Calculated properties

With PBE, we obtain for face-centered cubic titanium a volume of 17.4 Å³ per atom. In experiments on Ti (P63/mmc), the volume is 17.66 Å³/atom (diffraction).
With GFN1-xTB (tight binding), we obtain for GeSi₅ in P3m1, No. 156 (+1.5% biaxial strain in the (0001) plane) a volume of 22.8 Å³ per atom.
With PBE+U, we obtain for AgMnW₂O₈ in C2/c, No. 15 a volume of 12.5 Å³ per atom.
With PET-OMat-S (machine-learned potential), we obtain for Heusler MnNi₂Sn in Fm3̄m, No. 225 a volume of 13.8 Å³ per atom. Measurements on it find a volume of 13.85 Å³/atom (diffraction).
Calculations on trigonal tellurium in P3₁21, No. 152 with PET-OMAD-S+D3(BJ) (machine-learned potential) (remark: doubtful: this method may have relaxed the cell to another structure than the given one) yield a volume of 29.7 Å³ per atom. When it is measured, the volume is 33.77 Å³/atom (diffraction).
With PBE, we obtain for CsYMg₈ in C2/m, No. 12 a volume of 30.1 Å³ per atom.
With optB88-vdW, we obtain for ordered Zr₀.₅Ti₀.₅Si in Pmmm, No. 47 a volume of 16.7 Å³ per atom.
Calculations on PdNiGe₂ in P2₁/m, No. 11 (+1.5% biaxial strain in the (010) plane) with PET-OMAD-S (machine-learned potential) yield a volume of 14.6 Å³ per atom.
With RPBE, we obtain for SrFeCO₂ in P4/mmm, No. 123 (-0.75% uniaxial strain along [001]) a volume of 12.4 Å³ per atom.
With PBEsol+D3(BJ), we obtain for B1 aluminum nitride (-2% biaxial strain in the (001) plane) a volume of 8.0 Å³ per atom. In experiments on unstrained AlN (P63mc), the volume is 10.43 Å³/atom (diffraction).
Calculations on weberite-type Y₃TaO₇ in C222₁, No. 20 (+3% biaxial strain in the (001) plane) with MACE-MPA-0 (machine-learned potential) yield a volume of 14.3 Å³ per atom. Measurements on unstrained Y3TaO7 (C2221) find a volume of 13.17 Å³/atom (diffraction).
With PBE, we obtain for Cu7Al2Ga2 in P-6m2 (+2% uniaxial strain along [1-100]) a volume of 13.8 Å³ per atom.
Calculations on WMoS₂Te₂ in P3m1, No. 156 (+4.5% biaxial strain in the (0001) plane) with PET-OMat-S+D3(BJ) (machine-learned potential) yield a volume of 21.9 Å³ per atom.
With PET-OMat-S (machine-learned potential), we obtain for iron monoboride in Cmcm, No. 63 a volume of 8.0 Å³ per atom. As measured, FeB (Pnma) has a volume of 8.23 Å³/atom (300 K, diffraction).
With PBE, we obtain for Cu2TaNbO6 in R3 a volume of 11.3 Å³ per atom.
Calculations on TiMo5 in P2/m with EAM (force field) yield a volume of 15.9 Å³ per atom.
With PBEsol, we obtain for ordered ZnS₀.₈Se₀.₂ in I4̄m2, No. 119 (+2.4% biaxial strain in the (001) plane) a volume of 20.2 Å³ per atom.
Calculations on ordered Ga₀.₅Al₀.₅P in P3m1, No. 156 (at 5 GPa) with GFN1-xTB (tight binding) yield a volume of 20.6 Å³ per atom.
With PBE, we obtain for Ga₇N₂As₅ in R3m, No. 160 a volume of 20.3 Å³ per atom.
Calculations on GeSiAs₂Cl₂ in C2, No. 5 with PBE+D3(BJ) yield a volume of 29.3 Å³ per atom.
With r²SCAN, we obtain for TiWGe₂Si₂ in C2, No. 5 a volume of 14.6 Å³ per atom.
With EAM (force field), we obtain for Zr₂Ni in I4/mcm, No. 140 (-2.4% biaxial strain in the (001) plane) a volume of 17.5 Å³ per atom. As measured, unstrained Zr2Ni (I4/mcm) has a volume of 18.32 Å³/atom (diffraction).
With PET-OMat-S (machine-learned potential), we obtain for WNiCuAl in P4mm, No. 99 a volume of 13.0 Å³ per atom.
With r²SCAN, we obtain for rock-salt lithium chloride in Fm3̄m, No. 225 (remark: doubtful) a volume of 16.4 Å³ per atom. In experiments on LiCl (Fm-3m), the volume is 17.00 Å³/atom (diffraction).
Calculations on HfZrTiN₃ in Imm2, No. 44 (+0.75% biaxial strain in the (001) plane) with rev-vdW-DF2 yield a volume of 11.3 Å³ per atom.
Calculations on Sn₂CSiO₈ in C2, No. 5 (+3% biaxial strain in the (100) plane) with PBE yield a volume of 14.8 Å³ per atom.
Calculations on LuAgSb4O12 in P-1 with PET-MAD-S 1.6 (machine-learned potential) yield a volume of 13.7 Å³ per atom.
With PBE+D3(BJ), we obtain for ordered HfS₁.₇₅Se₀.₂₅ in P3m1, No. 156 a volume of 22.0 Å³ per atom.
Calculations on Mn₆SnGeC₂ in P4/mmm, No. 123 with PET-OMat-S (machine-learned potential) yield a volume of 11.4 Å³ per atom.
With rSCAN, we obtain for HfV₃Si₈ in Amm2, No. 38 (-1.5% uniaxial strain along [001]) a volume of 13.7 Å³ per atom.
Calculations on W2SnS6 in P3m1 with LDA yield a volume of 18.1 Å³ per atom.
Calculations on potassium-intercalated graphite (KC₈) with RPBE yield a volume of 13.3 Å³ per atom.